DFT results

Crystal & Symmetry & Case & Functional & Remark & Result & experimental value \\
\hline
gamma-YDS & - & antimony-on-silicon substitution, 1 in 8 & r2SCAN+D3(BJ)-ATM & - & energy of substitution 6.8 eV & - \\
tetragonal Cu3Ag (110) surface & P4/mmm & 11.4 Å film & GGA-PBEsol & doubtful & density of states within about 0.2 eV of the Fermi energy 0.371 states/eV per atom & - \\
Rh8AlGa7 & R3 & - & PET-OMAD-S+D3(BJ) (machine-learned potential) & - & G_VRH 65.33 GPa; Young's modulus E in the Hill approximation 176.6 GPa; highest zone-center phonon frequency of the computed cell 366.7 1/cm; mixing enthalpy with respect to P213 RhAl and P213 RhGa -0.492 meV per atom; Poisson's ratio (Voigt–Reuss–Hill average) 0.351; longitudinal acoustic velocity (polycrystalline average) 5.233 km s⁻¹ & - \\
orthorhombic Cu2AgAu4 & Pbam & - & HSEsol & - & density of states within about 0.4 eV of the Fermi energy 0.255 states/eV per atom & - \\
monoclinic AuCu3Ag10 & Pm & - & PET-OMat-S (machine-learned potential) & - & enthalpy of formation 0.0 eV per atom & - \\
rhombohedral MoTaN (11-20) surface & R3m & 4.4 Å film & MACE-MPA-0 (machine-learned potential) & - & E_surf 2.2 J/m^2 & - \\
rhombohedral Ga13C2 & R-3m & - & TASK & - & density of states within about 0.4 eV of the Fermi energy 0.277 states/eV per atom & - \\
tetragonal Mn3MoTi2 (110) surface & P4/mmm & 6.2 Å film & GGA-PBEsol & - & electron work function 4.6 eV & - \\
rock-salt copper monoxide & - & - & SevenNet-l3i5 (machine-learned potential) & - & longitudinal acoustic velocity (polycrystalline average) 5.627 km s⁻¹; transverse acoustic velocity vT in polycrystalline form 2.279 km s⁻¹; Debye temperature from elastic constants 362.6 K & CuO (C2/c): Debye temperature 390 K (calorimetric, low-temperature heat capacity) \\
hexagonal AuTa4C2P & P-6m2 & neutral gold-on-tantalum antisite defect (site 1 of 2), 32-atom cell, from the pure elements & OFR2 & doubtful: it includes the strain energy of another functional's geometry & defect formation energy 5.3 eV & - \\
cubic AgScFr2Cl6 & Fm-3m & - & r²SCAN & - & volume per atom 29 Å^3/atom & - \\
LaYAuZn & F-43m & neutral La-on-Au antisite, 32-atom cell & r2SCAN+SOC & - & density of states within about 0.4 eV of the Fermi energy 0.816 states/eV per atom & - \\